Computed values

InGa$_2$N$_3$(100) surface (Cmc2$_1$), 10.0 Å film / PW91 / ionization energy 6.05 eV
Ga$_3$PAsSb(11$\bar{2}$0) surface (P3m1), 4.0 Å film / r²SCAN / ionization energy 5.43 eV
CaHF(110) surface (F$\bar{4}$3m), 7.7 Å film / PBEsol / ionization energy 4.94 eV
zinc blende AlSb(110) surface, 4.4 Å film / HSE06@PBE / ionization energy 5.45 eV; vs measured: ionisation energy = 5.22 eV (single crystal, (110) face, 2e+17 carriers per cm³, 300 K, p-type, photoemission threshold)
SrTe, thin film exposing the (110) face, about 9 Å thick, with Ba for the outermost Sr / PBEsol / ionization energy 3.94 eV
GaAl2Sb3, (11-20) film, about 9 Å thick ({110} on the underlying cubic axes), with As for the outermost Sb / HSE06@PBE / ionization energy 5.23 eV
Hg2ZnTeS2 (Imm2), (100) surface, 6.4 Å film / r²SCAN / ionization energy 5.75 eV
Ge$_2$SSe (Pmc2$_1$), two-dimensional crystal, 1 layer / LDA / ionization energy 5.25 eV; vs measured: Ge2SSe (alloy, Pnma): ionisation energy = 5.6 eV (XPS)
GeSiO4 (Cmmm), (100) surface, 6.1 Å film / r²SCAN+D3(BJ)-ATM / ionization energy 8.59 eV
rhombohedral LaOF (R-3m), (0001) surface, 13.4 Å film / PBEsol+D3(BJ) / ionization energy 5.62 eV
BiSbSeTe2, neutral Sb-on-Bi antisite in a sheet, 35-atom cell / PBE / ionization energy 5.18 eV
cubic InAs(110) surface (F$\bar{4}$3m), 10.9 Å film / LDA / ionization energy 4.96 eV; vs measured: ionisation energy = 5.31 eV (single crystal, (110) face, 2.5e+15 carriers per cm³, 300 K, photoelectric emission)
Sn$_2$GeSe$_6$, two-dimensional crystal / HSE06+D3(BJ) / ionization energy 6.41 eV
InGaSeTe, sheet / PBEsol (remark: doubtful) / ionization energy 4.88 eV
InGaPAs (P3m1), (11-20) surface, 6.1 Å film / HSEsol / ionization energy 5.86 eV
Si$_3$Ge$_2$Sn(11$\bar{2}$0) surface (P3m1), 6.0 Å film, hydrogen-capped / PBEsol / ionization energy 4.72 eV